Within DFT-r2SCAN, monoclinic Sn₂SiGe₃ [#8] (under uniaxial strain of +0.5% in the [010] direction) is found to have a DOS within ~0.4 eV of E_F of 0.079 states/eV per atom, a strain energy E_s of 0.177 meV atom⁻¹ and a uniaxial stress σ (positive in tension) of 0.527 GPa.

Within PBE+D3(BJ), trigonal Sn₃Se₂Te₄ [#156] is found to have a cell volume per atom of 28.2 Å^3/atom.

Within DFT-PBE, monoclinic Si₂CGe [#8] ((010) biaxial strain, ε_∥ = -3.6%, ε_⊥ = 0) (remark: doubtful) is found to have a strain energy E_s of 43.05 meV atom⁻¹.

Within PET-MAD-S 1.6+D3(BJ) (machine-learned potential), sinoite (disilicon dinitride oxide) (under uniaxial strain of +1% in the [100] direction) is found to have a cell volume per atom of 11.8 Å^3/atom. When unstrained Si2N2O (Cmc21) is measured, the volume is 11.76 Å³/atom (diffraction).

Within DFT-PBE, beta-manganese monoboride (↑↓↑↓ spin stacking of (010) planes) is found to have a magnetic moment of 0.00 μ_B/atom. Measurements on MnB (Pnma) find a saturation moment per atom of 0.96 μB (extrapolated to 0 K).

Within r²SCAN+D3(BJ), tetragonal MgTiSe₃ [#99] is found to have an enthalpy of formation of -0.97 eV per atom.

Within DFT-PBE, CuAlNBr [R3m] (on the lattice of CuAlNCl) is found to have a computed E_gap of 0.00 eV.

HfTaPtZn [P4mm] was studied in DFT-r2SCAN, where its cell volume per atom equals 17.1 Å^3/atom.

Within DFT-PBE, a sheet of Ge2MoCrTe6 (-1% biaxial strain in its plane) is found to have a conduction band minimum below the vacuum level of 4.80 eV.

tetragonal Sr₂TiSnO₆ [#87] (under uniaxial strain of +2% in the [001] direction) was studied in DFT-PBE (remark: doubtful), where its directional harmonic mean hole mass ⟨1/m_h*⟩⁻¹ equals 1.880 m_e.

Within TPSS, orthorhombic bismuth orthoniobate [#65] is found to have a directional harmonic mean hole mass ⟨1/m_h*⟩⁻¹ of 0.365 m_e.

Within GLLB-SC, a sheet of Zr2S3Se is found to have a computed minimum vertical band gap of 2.154 eV.

rhombohedral AlCu [#166] (under uniaxial strain of +1.2% in the [0001] direction) was studied in DFT-PBEsol, where its lowest zone-center optical phonon frequency (negative if imaginary) equals 166.6 cm-1.

Within DFT (LDA), a two-dimensional crystal of GeSSe (remark: doubtful) is found to have a workfunction of 6.02 eV.

Within TPSS, face-centered cubic iridium is found to have a cell volume per atom of 14.3 Å^3/atom. Experiment gives it a volume of 14.15 Å³/atom (diffraction).

orthorhombic ordered W₀.₅Mo₀.₅N [#25] (under uniaxial strain of -3.6% in the [001] direction) was studied in DFT-PBEsol, where its maximum first-shell W–neighbour separation r_max equals 2.179 Å and its average transverse strain equals 0.908 %.

orthorhombic ordered K₀.₅Rb₁.₅NiO₂ [#38] (biaxially strained by +1.2% in the (001) plane) was studied in DFT-PBE, where its cell volume per atom equals 23.5 Å^3/atom.

Within PET-OMat-S (machine-learned potential), monoclinic ordered Ge₀.₂Si₀.₈ [#8] (biaxially strained by +1% in the (100) plane) is found to have a strain energy E_s of 2.330 meV atom⁻¹ and an average in-plane stress (tensile positive) of 1.774 GPa.

monoclinic Bi₂FeAlO₆ [#12] was studied in DFT-PBEsol, where its d_min(Al–first shell) equals 1.878 Å and its maximum first-shell Al–neighbour separation r_max equals 1.906 Å.

Within DFT-PBE, orthorhombic lead palladium oxide [#74] (remark: doubtful) is found to have a DOS within ~0.2 eV of E_F of 0.060 states/eV per atom.

Within DFT (LDA), monoclinic SnWS₄ [#10] (P = 2 GPa) is found to have a DOS within ~0.2 eV of E_F of 0.298 states/eV per atom.

monoclinic Ru₃RhCo₂Al₆ [#8] (biaxially strained by -2.4% in the (001) plane) was studied in PET-OMat-S (machine-learned potential), where its cell volume per atom equals 12.5 Å^3/atom.

monoclinic TaW₃Ag [#8] (P = 7.5 GPa) was studied in LDA (VWN), where its DOS within ~0.2 eV of E_F equals 0.622 states/eV per atom.

tetragonal PdTiGe [#129] was studied in DFT-PBE, where its enthalpy of formation equals -0.43 eV per atom.